Simulation summary

* ordered AlSe0.5S0.5 (P-6m2, #187), +0.8% biaxial strain in the (0001) plane: PBE+D3(BJ)+SOC calculated band gap 1.13 eV
* 2H-tungsten ditelluride, +1.6% biaxial strain in the (0001) plane: HSE06@PBE calculated band gap 1.13 eV; vs observed: WTe2 (1T', 6-layer polytype): band gap 0.06 eV (quantum spin Hall monolayer on bilayer graphene/6H-SiC, ARPES)
* NaLiSbNbS6 (R3), +4.5% uniaxial strain along [0001], other dimensions held: HSE06@PBE calculated band gap 1.34 eV
* MgO3Zn2 (C2/m, #12), +1.5% biaxial strain in the (001) plane: PBE0@PBE calculated band gap 4.04 eV; vs observed: MgO3Zn2 (alloy, P63mc): band gap 3.99 eV (film, optical transmission)
* tantalum dioxybromide (P4_2/mmc, #131), at 4.5 GPa: PBE+rVV10L (remark: doubtful: the gap is so narrow that the bands may be crossed or inverted) calculated band gap 0.11 eV
* SnMoS4 (P3m1), at 4 GPa: r2SCAN+rVV10 calculated band gap 0.00 eV
* Bi2FeO6Ru (R3, #146), +3% biaxial strain in the (0001) plane: DFT-PBE calculated band gap 0.00 eV
* Cd4KP3 (R-3m, #166), -1.5% biaxial strain in the (0001) plane: DFT (LDA) calculated band gap 0.00 eV
* K2O3Sn2 (I2_13, #199): HSE06@PBE calculated band gap 1.77 eV
* ScN (P63/mmc), started as NiAs type: PBE0 calculated band gap 1.82 eV; vs observed: ScN (Fm-3m): band gap 0.9 eV
* KRbH2 (P4/mmm): WC+SOC calculated band gap 2.17 eV
* ordered BiGa0.5In0.5S3 (P-6m2, #187): HSE06@PBE calculated band gap 0.91 eV